1. MgVO2 (P4mm, #99): r2SCAN+U theoretical bandgap 1.92 eV
2. Cs3K2SnP3 (P21/c, #14): HSE theoretical bandgap 1.63 eV
3. Rb3Au7 (Cmmm, #65): r²SCAN shear modulus G 17 GPa, modulus of elasticity in tension 47 GPa
4. Ta9Ir8AuIn2Sn7 (I-4m2, #119): r²SCAN theoretical bandgap 1.10 eV
5. face-centered cubic Tm: r2SCAN, Reuss's bound at 300 K bulk modulus in the Reuss approximation at room temperature from the r2SCAN meta-GGA 39.4 GPa [experiment: Tm (hexagonal, P63/mmc): bulk modulus 44.5 GPa]
6. YMg3Hf12C4N12 (R-3m, #166): r²SCAN photon-energy span of the optically clear window above the lowest-lying plasmon mode 0.00 eV, width of the spectral range with hyperbolic behavior 0.00 eV, chroma in the L*a*b* color space 26, L* colour parameter 42, a* value 22, b* -13
7. Hg (P6/mmm, #191): r2SCAN+rVV10 average volume per atom 25.1 Å³/atom [experiment: Hg (P21/c): volume 45.13 Å³/atom (diffraction)]
8. ScNb2MoC3H (R3m), spin-orbit: if heavy: r²SCAN logarithmic moment ω_log of the Eliashberg spectral function at the r2SCAN level, after any spin-orbit correction 35.9 meV, London magnetic penetration depth of the defect-free crystal (r2SCAN plus any SOC correction) 88 nm, intrinsic coherence length ξ0 (r²SCAN, SOC-corrected where applicable) 14 nm, relative spread of the superconducting gap over the Fermi surface (r2SCAN, with any SOC correction) 46 %, λ × mean-squared phonon energy from r2SCAN (SOC correction included, if any) 2258 meV²
9. CuSbTeSe (Cmc21, #36): an independent-particle absorption spectrum (r2SCAN, shifted to HSE06's gap) theoretical energy of the absorption threshold above the fundamental gap 0.07 eV, Δn(589 nm) 0.127, optical constant n at 589 nm 4.12
10. CdGaAlSiAs4 (I-4, #82), (121) surface plane: r²SCAN surface formation energy 0.77 J/m2
11. Rh5SnSi2 (I4/mcm, #140): GGA-PBEsol average volume per atom 14.1 Å³/atom
12. CaTi3N4 (P63/mmc, #194): r²SCAN mass per unit volume 4.78 g cm⁻³, energy relative to the most stable decomposition products 18 meV per atom, atomization energy per atom 6.18 eV/atom, density of states at the Fermi level 0.27 per eV per atom
13. HfPt2Be8 (R3m, #160): GGA-PBEsol bulk elastic modulus 153 GPa
14. Sc6Sb2SeBr6 (P-31m, #162): r2SCAN, for the best-conducting or the mean polarisation (remark: above a zero of ε1 at 1.68 eV that is too damped to count) first plasmon energy Ep (best-conducting or mean polarisation) 17.06 eV
15. K2Ge2TaNbO10 (P-1, #2): r²SCAN theoretical min. direct gap 3.75 eV
16. ScIr3Si7 (R-3c): r2SCAN, Reuss's bound at 300 K bulk modulus in the Reuss approximation at room temperature from the r2SCAN meta-GGA 189.0 GPa